First-principles data

ZrTi3O8 [Cm, No. 8], biaxially strained by +1.6% in the (100) plane
functional: DFT-LDA
conduction-band effective mass: 2.14 m_0

Mn4N [Pm-3m]
functional: r²SCAN
DOS within ~0.2 eV of EF: 0.843 states/eV per atom
spin polarization near EF: -65.58 %
maximum spin magnetic moment on a single atom: 3.900 Bohr magnetons
experiment: ordered moment 0.9 μB (for Mn, face-centre site)

AuAlBr4 [Cmmm, No. 65]
functional: PBE+D3(BJ)
wavenumber of the lowest-lying optical phonon at the Brillouin zone centre (negative if imaginary): -36.21 cm⁻¹

monoclinic NaOH [P21/m], +1.5% biaxial strain in the (010) plane
functional: GGA-PBEsol
remark: without LO-TO splitting
highest phonon wavenumber at q = 0 (without LO–TO splitting): 3673 cm⁻¹

YSc2InN4 [R-3m, No. 166]
functional: r²SCAN
calculated electronic band gap: 1.11 eV

GeF2 [P212121], +1% biaxial strain in the (100) plane, other dimensions held
functional: HSE06@PBE
calculated electronic band gap: 5.16 eV

TaW [Cmmm, No. 65]
functional: GGA-PBE
mean atomic volume: 17.0 Å3/atom

Hf3TiN4 [R-3m], +1% biaxial strain in the (0001) plane
functional: GGA-PBEsol
length of lattice vector a: 3.167 angstrom
unit-cell edge length c: 30.32 angstrom
mass per unit volume: 12.09 g cm⁻³
mean distance to the closest neighbouring atom: 2.215 angstrom
shortest Ti–neighbor distance in the first coordination shell: 2.182 angstrom
maximum distance from Ti to its first-shell neighbors: 2.182 angstrom

Ti3Ru2Al3 [Pmm2, No. 25], uniaxially strained by +0.8% along [100]
functional: GGA-PBE
total magnetic moment per atom: 0.08 μB per atom

rhombohedral Ba2BiSbO6
functional: vdW-DF-C09
mean atomic volume: 15.9 Å3/atom
experiment: volume 15.66 Å³/atom (diffraction)

Li2RhGa [F-43m, No. 216]
functional: GGA-PBEsol
mean atomic volume: 13.1 Å3/atom
experiment: volume 13.72 Å³/atom (diffraction)

SnBi2Te4 [R-3m, No. 166]
functional: rev-vdW-DF2
conduction-band effective mass: 0.11 m_0